Computed values

In4TeSe2S (Pm) was studied in PBE+D3(BJ), where its cell volume per atom equals 30 Å^3/atom.
Within GGA-PBE, K2TaNbO6 (Fm-3m) is found to have a cell volume per atom of 13 Å^3/atom.
SnSi3 (P3) was studied in GFN1-xTB (tight binding), where its cell volume per atom equals 24 Å^3/atom.
Within PET-OMAD-S (machine-learned potential), Mg3PSb (Cmme) is found to have a cell volume per atom of 24 Å^3/atom.
In3AlO6 (Cm) was studied in SevenNet-0 (machine-learned potential), where its cell volume per atom equals 13 Å^3/atom.
Within PET-MAD-S 1.6 (machine-learned potential), Cs2Pb2Cl5F (Amm2) is found to have a cell volume per atom of 33 Å^3/atom.
Within PET-OMat-S (machine-learned potential), PtNiGeSi (P21) is found to have a cell volume per atom of 14 Å^3/atom.
Li2ZnCdP2 (P-4m2) was studied in GGA-PBE, where its cell volume per atom equals 17 Å^3/atom.
Experiment gives NiGe (Pnma) a volume of 13.40 Å³/atom (diffraction). Within GGA-PBEsol, orthorhombic nickel germanide (Pnma) is found to have a cell volume per atom of 13 Å^3/atom.
Li2ClF (P4/mmm) was studied in SevenNet-0 (machine-learned potential), where its cell volume per atom equals 13 Å^3/atom.
vacancy-ordered double perovskite cesium hafnium chloride was studied in GGA-PBEsol, where its cell volume per atom equals 30 Å^3/atom.
In the lab, NaGeTaO5 (C2/c) shows a volume of 12.84 Å³/atom (diffraction). NaGeTaO5 (C2/c) was studied in MACE-MPA-0 (machine-learned potential), where its cell volume per atom equals 14 Å^3/atom.